Calculated properties

Au3Al2GaSe6 (space group Cm) by revPBE -> average volume per atom 28.1 Å³/atom
MgSc6HfO12 (space group C2) by DFT (LDA) -> hole effective mass (harmonic mean over directions) 2.900 m0
ScSbSTe2 (space group R3m) by PBE+D3(BJ) (remark: doubtful) -> average DOS within approximately ±0.2 eV of the Fermi level 0.019 states/eV per atom
zinc-blende cadmium telluride, biaxially strained by +2.4% in the (001) plane by PET-OMAD-S (machine-learned potential) -> strain-induced change in total energy 4.659 meV atom⁻¹, mean in-plane normal stress in the tension-positive convention 0.898 GPa
CuO (space group P63mc) by MACE-MPA-0 (machine-learned potential) -> lowest zone-center optical phonon frequency (negative if imaginary) 58.05 cm⁻¹
NaGe3 (space group Pm-3m) by WC+SOC (remark: doubtful) -> ⟨vF⟩ 7.228 10⁵ m/s
NbAg (space group P4/nmm), -1% biaxial strain in the (001) plane by DFT-r2SCAN -> average volume per atom 17.7 Å³/atom
RbTlF4 (space group P4/mbm) by DFT-PBE -> hole effective mass (harmonic mean over directions) 1.335 m0
ordered W0.5Mo0.5S0.75Se1.25 (space group P3m1), +1.6% (0001) biaxial strain, out-of-plane dimension fixed by GFN1-xTB (tight binding) -> strain-induced change in total energy 5.463 meV atom⁻¹, mean in-plane normal stress in the tension-positive convention 2.889 GPa
Hf2Zr2SnS10 (space group P-3m1) by DFT-PBEsol (remark: doubtful: it includes the strain energy of another functional's geometry) -> heat of formation -1.42 eV/atom
ZrPtPd2Ge2 (space group P2/m) by DFT-PBE -> calculated E_gap 0.00 eV
germanium telluride (GeTe), 2D sheet by HSE06@PBE -> calculated lowest direct band-gap energy E_dir 1.182 eV
Co2Ni2PbGe (space group P3m1), under an applied pressure of 2.5 GPa by DFT-PBEsol -> cell parameter a 4.012 angstrom, c lattice constant 5.489 angstrom, theoretical density 11.18 g/cc, ⟨dNN⟩ 2.373 angstrom, shortest center-to-vertex distance in the Ge coordination polyhedron 2.264 angstrom, first-shell Ge bond distance (max.) 2.436 angstrom
Sr2LaRuO6 (space group R-3), +3% (11-20) biaxial strain, out-of-plane dimension fixed by DFT-PBE (remark: doubtful) -> me* 0.86 m0
LaRhAs (space group I4_1md), +1.5% [110] uniaxial strain by DFT-r2SCAN -> average volume per atom 22.1 Å³/atom [measured: unstrained LaRhAs (I41md): volume 21.84 Å³/atom (diffraction)]
ZnSn2GeO4 (space group Cm), at 8 GPa by rev-vdW-DF2 (remark: doubtful) -> hole effective mass (harmonic mean over directions) 1.751 m0
EuBi3 (space group P4/mmm), biaxially strained by -1.5% in the (001) plane by DFT-r2SCAN -> average DOS within approximately ±0.4 eV of the Fermi level 0.886 states/eV per atom, largest local spin magnetic moment μ_spin 6.878 μB
HfMnGe (space group P-62m) by DFT-r2SCAN -> average DOS within approximately ±0.2 eV of the Fermi level 0.334 states/eV per atom, spin polarization near the Fermi level 44.90 %, largest local spin magnetic moment μ_spin 3.092 μB
Cs4TlF5 (space group C2/m) by DFT-PBE -> average distance from the Tl site to its 6 nearest neighbors 2.912 angstrom
spinel cadmium chromium sulfide (space group Fd-3m), biaxially strained by -1% in the (001) plane by PET-OMat-S (machine-learned potential) (remark: without LO-TO splitting) -> highest optical phonon frequency at Γ 373 cm⁻¹ [measured: unstrained CdCr2S4 (cubic spinel, Fd-3m): highest zone-centre phonon 396 cm⁻¹ (single crystal, Raman scattering)]
Sr5Cr5O14 (space group P-3m1) by DFT-r2SCAN -> magnetic moment per atom 0.00 μ_B/atom
MgCo7O8 (space group P3m1), +1.5% [0001] uniaxial strain by rigid-ion Morse (force field) (remark: not the ground state) -> strain-induced change in total energy 0.619 meV atom⁻¹, uniaxial tensile stress (negative in compression) 1.157 GPa
ordered ZnSe0.5Te0.5 (space group R3m) by LAK -> average volume per atom 27.0 Å³/atom
Hf2ZrS3Se3 (space group P3m1) by r2SCAN+D3(BJ) -> me* 0.49 m0